{"formula": "cubic LaY₃Al₄O₁₂", "sg": "Im3̄m, no. 229", "xc": "r²SCAN", "volume per atom [Å3/atom]": 10.2}
{"formula": "monoclinic AuCu₄Al₅", "sg": "Cm, no. 8", "xc": "PBEsol", "volume per atom [Å3/atom]": 14.4}
{"formula": "SbTaSe4", "sg": "Cm", "xc": "LDA", "volume per atom [Å3/atom]": 23.7}
{"formula": "monoclinic Pt₁₂Pd₂Au", "sg": "C2/m, no. 12", "xc": "PBEsol", "volume per atom [Å3/atom]": 15.0}
{"formula": "rhombohedral ScNbC₂", "sg": "R3̄m, no. 166", "xc": "PBEsol", "volume per atom [Å3/atom]": 11.5}
{"formula": "monoclinic YScTa₂O₈", "sg": "P2, no. 3", "xc": "PBE", "volume per atom [Å3/atom]": 12.5}
{"formula": "monoclinic GeSiO₄", "sg": "P2₁, no. 4", "xc": "PBE", "volume per atom [Å3/atom]": 15.5}
{"formula": "Na3VO4", "sg": "I-42m", "xc": "r²SCAN", "volume per atom [Å3/atom]": 14.7}
{"formula": "rhombohedral Sb₂RuFeO₆", "sg": "R3, no. 146", "xc": "PBEsol", "volume per atom [Å3/atom]": 12.1}
{"formula": "fcc indium metal", "xc": "PBE", "volume per atom [Å3/atom]": 27.6, "expt.": "In (I4/mmm): volume 25.49 Å³/atom (diffraction)"}
{"formula": "tetragonal lanthanum orthotantalate (LaTaO₄)", "sg": "I4̄m2, no. 119", "xc": "AM05", "volume per atom [Å3/atom]": 16.0, "expt.": "LaTaO4 (Cmc21): volume 13.70 Å³/atom (diffraction)"}
{"formula": "LiBi8InTe14", "sg": "P2/m", "xc": "MACE-MPA-0+D3(BJ) (machine-learned potential)", "volume per atom [Å3/atom]": 32.6}